Simulation summary

PBEsol predicts that SeTi2 [P6_3/mmc, no. 194] (using the Hf2Se cell parameters) has an elastic stiffness constant C33 of 146.5 GPa, an elastic stiffness constant C44 of 50.33 GPa, a ν (Hill average) of 0.138, a longitudinal sound speed in the polycrystalline material of 4.928 km/s, an aggregate shear-wave velocity VS of 3.193 km/s and a Debye temperature (elastic) of 382.4 K.
PBEsol gives MgCdBe2Te4 [P3m1] an elastic stiffness constant C33 of 107.0 GPa, an elastic stiffness constant C44 of 10.85 GPa, a ν (Hill average) of 0.332, a longitudinal sound speed in the polycrystalline material of 3.716 km/s, an aggregate shear-wave velocity VS of 1.866 km/s and a Debye temperature (elastic) of 206.1 K.
r2SCAN predicts that AlCu2InO4 [R-3m, no. 166] has an elastic stiffness constant C33 of 465.8 GPa, an elastic stiffness constant C44 of 27.27 GPa, a ν (Hill average) of 0.351, a longitudinal sound speed in the polycrystalline material of 6.215 km/s, an aggregate shear-wave velocity VS of 2.978 km/s and a Debye temperature (elastic) of 438.6 K.
HISS predicts that hexagonal CW [P-6m2, no. 187] has an elastic stiffness constant C33 of 1151 GPa, an elastic stiffness constant C44 of 364.1 GPa, a ν (Hill average) of 0.195, a longitudinal sound speed in the polycrystalline material of 7.553 km/s, an aggregate shear-wave velocity VS of 4.649 km/s and a Debye temperature (elastic) of 705.0 K. In the lab, it shows a C33 of 972 GPa (single crystal, ultrasonic pulse-echo), a C44 of 328 GPa (single crystal, ultrasonic pulse-echo), a Poisson's ratio of 0.194, a longitudinal speed of sound of 6655 m/s, a transverse speed of sound of 4.18 km/s (ultrasonic) and a Debye temperature of 493 K (hexagonal, calorimetric, computed per mole of metal atoms only, low-temperature specific heat).
BEEF-vdW predicts that Ba2CoLiN [P4/mmm, no. 123] has an elastic stiffness constant C33 of 182.2 GPa, an elastic stiffness constant C44 of 16.50 GPa, a ν (Hill average) of 0.268, a longitudinal sound speed in the polycrystalline material of 3.990 km/s, an aggregate shear-wave velocity VS of 2.247 km/s and a Debye temperature (elastic) of 255.5 K.
HSE06 predicts that C40 Ge2Ta has an elastic stiffness constant C33 of 442.8 GPa, an elastic stiffness constant C44 of 115.8 GPa, a ν (Hill average) of 0.208, a longitudinal sound speed in the polycrystalline material of 5.423 km/s, an aggregate shear-wave velocity VS of 3.292 km/s and a Debye temperature (elastic) of 430.1 K.
PBEsol gives Mg2PdPt9 [P4/mmm, no. 123] an elastic stiffness constant C33 of 315.5 GPa, an elastic stiffness constant C44 of 113.2 GPa, a ν (Hill average) of 0.328, a longitudinal sound speed in the polycrystalline material of 4.443 km/s, an aggregate shear-wave velocity VS of 2.247 km/s and a Debye temperature (elastic) of 304.7 K.
BEEF-vdW gives AgLuO2 [P6_3/mmc, no. 194] an elastic stiffness constant C33 of 253.9 GPa, an elastic stiffness constant C44 of 10.30 GPa and a ν (Hill average) of 0.361.
PBEsol predicts that BPd2 [I4/mcm, no. 140] (using the Co2B cell parameters) has an elastic stiffness constant C33 of 1238 GPa, an elastic stiffness constant C44 of 147.7 GPa, a ν (Hill average) of 0.401, a longitudinal sound speed in the polycrystalline material of 8.986 km/s, an aggregate shear-wave velocity VS of 3.661 km/s and a Debye temperature (elastic) of 607.4 K.
LDA predicts that AgBiCu [I4/mmm, no. 139] has an elastic stiffness constant C33 of 134.3 GPa, an elastic stiffness constant C44 of 18.84 GPa, a ν (Hill average) of 0.380, a longitudinal sound speed in the polycrystalline material of 3.334 km/s, an aggregate shear-wave velocity VS of 1.465 km/s and a Debye temperature (elastic) of 184.0 K.
r2SCAN gives CdMgS2 [P4/mmm, no. 123] (using the MgCdSe2 cell parameters) an elastic stiffness constant C33 of 61.58 GPa, an elastic stiffness constant C44 of 40.83 GPa, a ν (Hill average) of 0.239, a longitudinal sound speed in the polycrystalline material of 4.546 km/s, an aggregate shear-wave velocity VS of 2.662 km/s and a Debye temperature (elastic) of 314.1 K.
LDA gives Ba2SBr2 [R-3m] (on the lattice of Pb2SBr2) an elastic stiffness constant C33 of 93.93 GPa, an elastic stiffness constant C44 of 42.28 GPa and a ν (Hill average) of 0.391.
r2SCAN gives Nb7W [I4/mmm] an elastic stiffness constant C33 of 273.3 GPa, an elastic stiffness constant C44 of 18.43 GPa, a ν (Hill average) of 0.425, a longitudinal sound speed in the polycrystalline material of 4.825 km/s, an aggregate shear-wave velocity VS of 1.739 km/s and a Debye temperature (elastic) of 225.8 K.
PBEsol gives Li2SeTe3V2 [P3m1, no. 156] (at p = 4 GPa) an elastic stiffness constant C33 of 112.8 GPa, an elastic stiffness constant C44 of 48.35 GPa, a ν (Hill average) of 0.246, a longitudinal sound speed in the polycrystalline material of 4.619 km/s, an aggregate shear-wave velocity VS of 2.681 km/s and a Debye temperature (elastic) of 334.6 K.
SOGGA11 gives Al5CuRh4 [P4/mmm, no. 123] an elastic stiffness constant C33 of 239.2 GPa, an elastic stiffness constant C44 of 96.92 GPa, a ν (Hill average) of 0.281, a longitudinal sound speed in the polycrystalline material of 6.151 km/s, an aggregate shear-wave velocity VS of 3.395 km/s and a Debye temperature (elastic) of 472.6 K.
PBEsol predicts that SrMnSO6 [P312] has an elastic stiffness constant C33 of 165.3 GPa, an elastic stiffness constant C44 of 49.24 GPa, a largest local magnetic moment (spin contribution) of 2.446 μB, a ν (Hill average) of 0.291, a longitudinal sound speed in the polycrystalline material of 7.018 km/s and an aggregate shear-wave velocity VS of 3.809 km/s.